First-principles data

| Formula | Symmetry | Case | Theory | Ionization potential (IP) [eV] | experiment |
|---|---|---|---|---|---|
| ScAs3S6 | P2_1/m | (001) surface plane, S (out of AsS2) termination above AsS (out of AsS2) and As, from the bulk band edges | r2SCAN+rVV10 | 5.63 | - |
| PbBiVO5 | C2/m | (001) surface plane, O termination above V, from the bulk band edges | r2SCAN meta-GGA | 7.62 | - |
| thiospinel CoRh2S4 | Fd-3m | (311) surface, ending in 3 S over S, from the bulk band edges | HSE06 hybrid DFT | 6.53 | - |
| Ag2GeSe2S | Cmc2_1 | (100) surface plane, Se termination above Ag, from the bulk band edges | r2SCAN+rVV10 | 5.45 | - |
| orthorhombic CsPbBr3 | Pnma | (100) surface plane, Br termination above Cs, from the bulk band edges | HSE06 hybrid DFT | 6.65 | CsPbBr3 (orthorhombic perovskite, Pnma): ionisation energy 6.53 eV (film, UPS with fitted band onset) |
| Mg4CdTe5 | P3m1 | (10-10) surface plane, Mg3Cd2Te5 termination above Mg5Te5, from the bulk band edges | HSE06 hybrid DFT | 6.08 | - |
| K3GeO3(NH2) | P-1 | (011) surface plane, H termination above K, from the bulk band edges | r2SCAN meta-GGA | 3.81 | - |
| Ge3Si13 | P1 | (1-23) surface, ending in GeSi7 over Ge2Si6, from the bulk band edges | r2SCAN meta-GGA | 5.13 | - |